DFT results

Mg3TaIr4 [P4/mmm], neutral Ta vacancy, 32-atom cell | r2SCAN | average outward relaxation of the first-neighbor shell around the defect -0.003 angstrom | largest displacement magnitude among host-lattice atoms 0.070 angstrom
Sn4PtS5Se5 [Cm, No. 8] | rSCAN | calculated bandgap 1.08 eV
Nb3W [R-3m, No. 166], neutral Nb-site vacancy, periodic cell with 32 atoms | HSE03 | electronic DOS in a window of about ±0.4 eV centered on the Fermi energy 0.926 states/eV per atom
K2SiAsP [Ima2, No. 46] | r2SCAN | average distance from As to its 2 nearest neighbors 2.377 angstrom
TiNb4WC4 [P-1], Hf substituting for Ti, 1 in 4 | r2SCAN | length of lattice vector a 3.136 angstrom | unit cell dimension b 5.432 angstrom | lattice parameter c 7.627 angstrom | avg. dopant–NN distance (6 neighbors) 2.256 angstrom | change in cell volume per atom 0.925 %
BaRu2Ge2 [Fddd, No. 70], (100) slab, film thickness 6.3 Å | AM05 | E_vac − E_F 3.21 eV
U2W [I4/mmm, No. 139], (100) slab, film thickness 8.5 Å | r2SCAN+SOC (remark: doubtful: it includes the strain energy of another functional's geometry) | γ_surf 2.41 J/m2
IrGe4 [P3121], Sb substituting for Ir, 1 in 6 | optB88-vdW (remark: doubtful: it includes the strain energy of another functional's geometry) | substitution energy 2.92 eV
HfTaNbC3 [P4mm, No. 99] | r2SCAN | length of lattice vector a 3.201 angstrom | lattice parameter c 13.56 angstrom
HfNb2Mo3N6 [P312, No. 149], W incorporated on the Nb sublattice (site 2 of 2), 1 in every 6 substituted | r2SCAN | substitution energy 1.77 eV
Y4AgZn [P4/mmm], (101) surface, 10.2 Å film | optB86b-vdW (remark: doubtful: it includes the strain energy of another functional's geometry) | γ_surf 1.37 J/m2
MgTiZn2 [P4/mmm, No. 123], Li incorporated on the Zn sublattice, 1 in every 16 substituted | r2SCAN | electronic DOS in a window of about ±0.4 eV centered on the Fermi energy 0.536 states/eV per atom
TaNi4Al5 [P4/mmm], (110) surface, 4.0 Å film | r2SCAN+rVV10 | E_vac − E_F 4.65 eV
BaSrInGaO5 [Cm, No. 8] | PBEsol (remark: doubtful) | hole effective mass m_h* harmonically averaged over directions 0.712 m0
Fe4Co3 [I4/mmm, No. 139] | MACE-MPA-0 (machine-learned potential) | arithmetic mean of the Voigt and Reuss shear moduli 107.0 GPa | VRH-averaged elastic modulus E 274.7 GPa | C11 311.9 GPa | C12 161.8 GPa | C13 166.4 GPa | C33 289.3 GPa
Sc4GeBiTe2 [P2/m, No. 10] | PBEsol | Θ_D (elastic) 294.0 K
Ga3Al5P4As4 [R3m, No. 160], neutral As-site vacancy (next to 4 Al), periodic cell with 48 atoms | PBEsol (remark: doubtful: the moment doesn't fit the electron count, so bands are partly filled on this k-mesh) | M_tot per cell 0.752 μ_B | maximum local spin moment 0.091 μ_B
Ni7Al [Fm-3m, No. 225], neutral interstitial B, 32-atom supercell, Al-rich conditions | r2SCAN (remark: doubtful: the cell's symmetry or starting geometry may have kept it from a lower structure) | formation energy 0.62 eV
Sc2Fe4SiGeC2 [Amm2, No. 38] | r2SCAN | average distance from Ge to its 6 nearest neighbors 2.339 angstrom
Ba2CuGe2O7 [P-421m], (100) surface, 4.2 Å film | HISS | total magnetic moment per atom 0.08 μ_B/atom
Mn4Fe4PdPtNi2 [Cm, No. 8] | MACE-MPA-0 (machine-learned potential) | transverse acoustic velocity v_T in polycrystalline form 2.706 km s⁻¹ | Θ_D (elastic) 384.6 K
L12 VPd3 | PBEsol | C12 170.0 GPa | C44 127.5 GPa | maximum local spin moment 1.340 μ_B | VRH Poisson's ratio 0.303 | v_L (polycrystal) 5.585 km s⁻¹ | transverse acoustic velocity v_T in polycrystalline form 2.967 km s⁻¹ [experiment: VPd3 (I4/mmm): longitudinal speed of sound 5.14 km/s (by ultrasonic measurement, on a polycrystal), transverse speed of sound 2.664 km/s (polycrystal, ultrasonic)]
MgHfAs2 [R-3m], (11-20) surface, 5.7 Å film | PBEsol | E_vac − E_F 4.37 eV
Hf3SnO8 [P2, No. 3], vanadium incorporated on the Hf sublattice (site 1 of 3), 1 in every 6 substituted | HSE06 | calculated HOMO-LUMO gap 2.958 eV | M_tot per cell 1 μ_B | maximum local spin moment 0.978 μ_B